DFT results

O3-NiO2 | r2SCAN+U | volume: 10 Å³/atom
Zn16Hf7OsO32 (space group C2/m) | r2SCANh | volume: 13 Å³/atom
Ba6Bi13Se26 (space group Pm) | r2SCAN+rVV10 | volume: 30 Å³/atom
Ag16Mg7Ga8GeF56 (space group C2/m) | DFT-r2SCAN | volume: 13 Å³/atom
Tm2Mo2C3 (space group C2/m) | DFT-r2SCAN | volume: 14 Å³/atom
Mg3Cu3Ga8 (space group Immm) | DFT-r2SCAN | volume: 16 Å³/atom
BeP2 (space group C2/c) | DFT-r2SCAN | volume: 16 Å³/atom
LiAg (space group I4_1/amd) | DFT-r2SCAN | volume: 16 Å³/atom; vs expt.: LiAg (Pm-3m): volume 15.90 Å³/atom (diffraction)
CeNi2Si3 (space group I4/mmm) | DFT-PBEsol | volume: 15 Å³/atom
Zn2SnS4 (space group I-42m) | DFT-r2SCAN | volume: 23 Å³/atom
NaHgI3 (space group C2/c) | r2SCAN+rVV10 | volume: 39 Å³/atom
Ag8Hg4CoGe3O16 (space group C2) | DFT-r2SCAN | volume: 15 Å³/atom